{"formula": "wurtzite indium phosphide", "sg": "P63mc", "xc": "DFT-PBEsol", "cell volume per atom [Å3/atom]": 25.4, "experiment": "InP (F-43m): volume = 25.41 Å³/atom (diffraction)"}
{"formula": "MoCoSi", "sg": "F-43m", "xc": "DFT-PBEsol", "frequency of the lowest Γ-point optical mode (negative values denote imaginary frequencies) [cm-1]": 276.2}
{"formula": "ScAlO3", "sg": "R32", "xc": "MACE-MPA-0 (machine-learned potential)", "Hill-averaged shear modulus GH [GPa]": 97.55, "Young's modulus (Voigt–Reuss–Hill average) [GPa]": 249.9, "second-order elastic constant C11 [GPa]": 350.8, "second-order elastic constant C12 [GPa]": 144.8, "second-order elastic constant C13 [GPa]": 108.7, "second-order elastic constant C33 [GPa]": 297.9, "experiment": "ScAlO3 (perovskite, Pnma): shear modulus = 140 GPa (isotropic aggregate value)"}
{"formula": "fluorite-type cobalt disilicide", "xc": "DFT-PBEsol", "cell volume per atom [Å3/atom]": 12.6, "experiment": "volume = 12.87 Å³/atom (diffraction)"}
{"formula": "RuCo2NiSi8", "sg": "R3m", "case": "-2% [0001] uniaxial strain", "xc": "MACE-MPA-0 (machine-learned potential)", "cell volume per atom [Å3/atom]": 13.5}
{"formula": "Na5AuO2S", "sg": "P4/mmm", "case": "(001) in-plane biaxial strain of -2.4%, no out-of-plane cell relaxation", "xc": "DFT-PBE", "average distance from each atom to its closest neighbor [Å]": 2.259, "shortest S–neighbor distance in the first coordination shell [Å]": 2.991, "maximum first-shell bond length around sulfur [Å]": 3.169}
{"formula": "Ce2ZrO6", "sg": "P-3m1", "xc": "hybrid DFT (HSE06)", "theoretical band gap [eV]": 3.30}
{"formula": "Cs2TeI6", "sg": "Fm-3m", "xc": "DFT-PBEsol", "frequency of the lowest Γ-point optical mode (negative values denote imaginary frequencies) [cm-1]": 12.63, "ε∞ (isotropic average)": 5.939, "n_avg (long-wavelength limit, mean over directions)": 2.437, "birefringence (ne − no)": 0.000}
{"formula": "hafnium germanate", "sg": "Cmmm", "xc": "GW (G0W0@PBE)", "theoretical minimum direct band gap [eV]": 3.523}
{"formula": "SnCdGe2N4", "sg": "Cm", "xc": "DFT-PBEsol", "remark": "doubtful: the gap is so narrow that the bands may be inverted", "hole effective mass (harmonic mean over directions) [m_0]": 0.772}
{"formula": "ordered ZnTe0.25Se0.75", "sg": "P-43m", "xc": "DFT-PBE", "remark": "doubtful", "ε∞ (isotropic average)": 8.122, "n_avg (long-wavelength limit, mean over directions)": 2.850}
{"formula": "ZrNb2MoN4", "sg": "P-3m1", "xc": "DFT (LDA)", "mean density of states in a window of roughly ±0.2 eV centred on EF [states/eV per atom]": 0.378}
{"formula": "ordered SbTe0.5Se0.5", "sg": "R-3m", "xc": "SevenNet-0 (machine-learned potential)", "remark": "doubtful: it relaxed to a cell whose proportions differ from the given one's by over 8%", "bulk modulus B0 [GPa]": 50}
{"formula": "TiNiSi2", "sg": "P4/mmm", "case": "-1.5% biaxial strain in the (001) plane", "xc": "DFT (LDA)", "mean density of states in a window of roughly ±0.2 eV centred on EF [states/eV per atom]": 0.494, "E_strain [meV/atom]": 5.157, "avg. in-plane stress (+ = tension) [GPa]": -4.878}
{"formula": "Ca4GeN4", "sg": "P21/c", "case": "(010) in-plane biaxial strain of +1.5%", "xc": "DFT-PBEsol", "electron effective mass m* [m_0]": 0.33}
{"formula": "rock-salt HfN", "sg": "Fm-3m", "xc": "DFT (r2SCAN)", "mean density of states in a window of roughly ±0.2 eV centred on EF [states/eV per atom]": 0.294, "mean Fermi speed [10⁵ m/s]": 11.20, "Hill-averaged shear modulus GH [GPa]": 171.7, "Young's modulus (Voigt–Reuss–Hill average) [GPa]": 430.8, "second-order elastic constant C11 [GPa]": 631.5, "second-order elastic constant C12 [GPa]": 122.4, "experiment": "shear modulus = 202 GPa (cubic), Young's modulus = 464 GPa (NaCl type), C11 = 679 GPa (rock salt), C12 = 119 GPa (rock salt)"}
{"formula": "Ge2N2O", "sg": "Cmc21", "xc": "HSE06@PBE", "theoretical minimum direct band gap [eV]": 4.419}
{"formula": "PbGeS2Se2", "case": "two-dimensional (2D) nanosheet", "xc": "PBE+D3(BJ)", "mean density of states in a window of roughly ±0.2 eV centred on EF [states/eV per atom]": 0.275}
{"formula": "CoAg", "sg": "P-6m2", "case": "-3% uniaxial strain along [11-20]", "xc": "EAM (force field)", "E_strain [meV/atom]": 6.421, "uniaxial stress (+ tensile, − compressive) [GPa]": -4.993}
{"formula": "Hg2MgSTe2", "sg": "Imm2", "xc": "DFT-PBEsol", "cell volume per atom [Å3/atom]": 30.5}
{"formula": "Ti4CN3", "sg": "C2/m", "case": "+1.6% [100] uniaxial strain", "xc": "DFT-PBEsol", "cell volume per atom [Å3/atom]": 9.5}
{"formula": "ordered Al0.5In0.5Sb", "sg": "P-4m2", "case": "+1.5% [001] uniaxial strain", "xc": "revPBE+D3(BJ)", "theoretical minimum direct band gap [eV]": 0.706}
{"formula": "sodium tellurite", "sg": "Pma2", "xc": "DFT-PBEsol", "a [Å]": 10.60, "cell parameter along the b axis [Å]": 4.821, "unit-cell edge length c [Å]": 3.707, "calculated density [g cm⁻³]": 3.886, "average distance from each atom to its closest neighbor [Å]": 2.032, "shortest Na–neighbor distance in the first coordination shell [Å]": 2.283}
{"formula": "K2PbSiTe4", "sg": "C2/m", "case": "(001) in-plane biaxial strain of -1.5%", "xc": "DFT-PBE", "a [Å]": 16.58, "cell parameter along the b axis [Å]": 4.152, "unit-cell edge length c [Å]": 7.995, "calculated density [g cm⁻³]": 5.090, "average distance from each atom to its closest neighbor [Å]": 3.026, "shortest Te–neighbor distance in the first coordination shell [Å]": 2.784}